DFT results

At the MACE-MPA-0 (machine-learned potential) level, Li₄Cl₃Br [C2/m] shows a V/N of 18 Å³/atom.
At the DFT-PBEsol level, GaCo₂LiO₄ [C2/m] (at 4 GPa) shows a V/N of 9 Å³/atom.
According to PET-OMat-S (machine-learned potential), Sn₃GeSi₂N₈ [Pm] (+1.5% uniaxial strain along [010]) has a V/N of 14 Å³/atom.
At the PW91 level, ZrHfO₄ [Pc] shows a V/N of 11 Å³/atom.
At the DFT-PBE level, Co₆Fe₂ErAs₅ [Pmmn] shows a V/N of 14 Å³/atom.
According to DFT (LDA), Nb2C [P-3m1] has a V/N of 14 Å³/atom.
According to GFN1-xTB (tight binding), InB₃N₂As₂ [R3m] (at 8 GPa) has a V/N of 12 Å³/atom.
At the DFT-PBE level, half-Heusler SnPtTi (-3% biaxial strain in the (001) plane) shows a V/N of 20 Å³/atom. Measurements on unstrained SnPtTi (F-43m) find a volume of 19.48 Å³/atom (diffraction).
At the SevenNet-0 (machine-learned potential) level, Sr2RuSnO6 [I4/m] shows a V/N of 13 Å³/atom.
At the MACE-MPA-0 (machine-learned potential) level, TaNb [Pm3̄m] shows a V/N of 18 Å³/atom.
According to MACE-MPA-0 (machine-learned potential), Ga₃AlO₆ [Cm] has a V/N of 11 Å³/atom.
At the PET-OMat-S (machine-learned potential) level, TaP [P-6m2] shows a V/N of 16 Å³/atom.
At the MACE-MPA-0 (machine-learned potential) level, AlGa₂InP₄ [Amm2] (-1% biaxial strain in the (100) plane) shows a V/N of 22 Å³/atom.
At the PBE+D3(BJ) level, NbSTe [P6̄m2] shows a V/N of 22 Å³/atom.
According to GFN1-xTB (tight binding), MoWS₄ [P6̄m2] (at 0.5 GPa) has a V/N of 17 Å³/atom.
At the rigid-ion Morse (force field) level, TiZrSr₂O₆ [I4/m] (+0.75% biaxial strain in the (100) plane) shows a V/N of 13 Å³/atom.
According to rev-vdW-DF2, BiSn₂Sb₃Te₈ [Cm] has a V/N of 33 Å³/atom.
According to DFT-PBEsol, half-Heusler BiPtLa has a V/N of 27 Å³/atom.
According to rev-vdW-DF2, NbTaP₂ [Imm2] (+3% biaxial strain in the (001) plane) has a V/N of 16 Å³/atom.
According to SevenNet-l3i5 (machine-learned potential), TaWHf₂O₈ [Cmmm] (-1% biaxial strain in the (001) plane) has a V/N of 13 Å³/atom.
According to PET-OMAD-S (machine-learned potential), ZrCu [Cm] (+2% biaxial strain in the (010) plane) has a V/N of 17 Å³/atom.
At the MACE-MPA-0 (machine-learned potential) level, Pt4GeSi3 [Pm] (-1% uniaxial strain along [010]) shows a V/N of 16 Å³/atom.
At the DFT-r2SCAN level, L10 ZnPd [P4/mmm] (+2% uniaxial strain along [100]) shows a V/N of 14 Å³/atom. Measurements on unstrained ZnPd (P4/mmm) find a volume of 14.06 Å³/atom (diffraction).
According to DFT-PBE, ScFe3O6 [R3] has a V/N of 11 Å³/atom.